We ran WC on ordered NbCo2Al0.5Ga0.5 [P4/mmm, No. 123] (1 + 1 superlattice) and found that its volume per atom is 13 Å3/atom.
When Hf2CoNi [P21/m, No. 11] is calculated with GGA-PBEsol, the volume per atom is 15 Å3/atom.
We ran MACE-MPA-0 (machine-learned potential) on SrPd2Ga [Pmmn, No. 59] and found that its volume per atom is 23 Å3/atom.
We ran PET-OMAD-S (machine-learned potential) on rhombohedral perovskite KNbO3 and found that its volume per atom is 13 Å3/atom. Experiment gives KNbO3 (P4mm) a volume of 12.98 Å³/atom (diffraction).
When Cd3S2Se [Cc] is calculated with Stillinger-Weber (force field), the volume per atom is 26 Å3/atom.
When Y6HfTiO2 [Pmma] (2 + 2 superlattice) is calculated with GGA-PBEsol, the volume per atom is 21 Å3/atom.
When SrLiBiTe3 [P21/m, No. 11] is calculated with PET-OMAD-S (machine-learned potential), the volume per atom is 32 Å3/atom.
We ran PET-MAD-S 1.6 (machine-learned potential) on MoAs [I41md, No. 109] and found that its volume per atom is 16 Å3/atom.
We ran r²SCAN on CrWMn2O8 [C2/m] (2 + 2 superlattice) and found that its volume per atom is 13 Å3/atom.
We ran HSEsol on ordered Sr0.5Ca0.5AgP [P-3m1, No. 164] and found that its volume per atom is 21 Å3/atom.
When K6OS2 [P-3m1, No. 164] is calculated with AM05, the volume per atom is 27 Å3/atom.
When MnFe [Cmcm, No. 63] is calculated with MEAM (force field), the volume per atom is 12 Å3/atom.
When ordered Hg0.75Zn0.25Se0.25S0.25Te0.5 [P3m1, No. 156] (1 + 1 superlattice) is calculated with SCAN, the volume per atom is 29 Å3/atom.
When Fe2PtPdSi2 [P4mm, No. 99] is calculated with GGA-PBEsol, the volume per atom is 13 Å3/atom.
When CuAgAs2S2 [Pmc21, No. 26] (1 + 1 superlattice) is calculated with PET-OMAD-S (machine-learned potential), the volume per atom is 21 Å3/atom.
When Ti4InPb [Amm2, No. 38] (1 + 1 superlattice) is calculated with GGA-PBEsol (remark: doubtful: it relaxed to a cell whose proportions differ from the given one's by over 8%), the volume per atom is 18 Å3/atom.
We ran SevenNet-0 (machine-learned potential) on BaSrGaNbO6 [F-43m] (1 + 1 superlattice) and found that its volume per atom is 13 Å3/atom.
We ran r²SCAN on Ti2C [P-3m1, No. 164] and found that its volume per atom is 13 Å3/atom.
When AgRuRh2Co2 [Pm] (2 + 2 superlattice) is calculated with GGA-PBEsol, the volume per atom is 13 Å3/atom.
When RbCN [R3m, No. 160] is calculated with HSE, the volume per atom is 23 Å3/atom.
When L10 VIr [P4/mmm] is calculated with r²SCAN, the volume per atom is 14 Å3/atom. Experimentally, VIr (P4/mmm) has a volume of 13.79 Å³/atom (diffraction).
We ran GGA-PBEsol on SrPtSnSiGe [P4mm, No. 99] (1 + 1 superlattice) and found that its volume per atom is 21 Å3/atom.
When Ti2GaZn3 [R-3m, No. 166] is calculated with r²SCAN, the volume per atom is 15 Å3/atom.
When cubic Laves phase NbCr2 is calculated with vdW-DF3-opt1, the volume per atom is 14 Å3/atom. In the lab, it shows a volume of 14.13 Å³/atom (diffraction).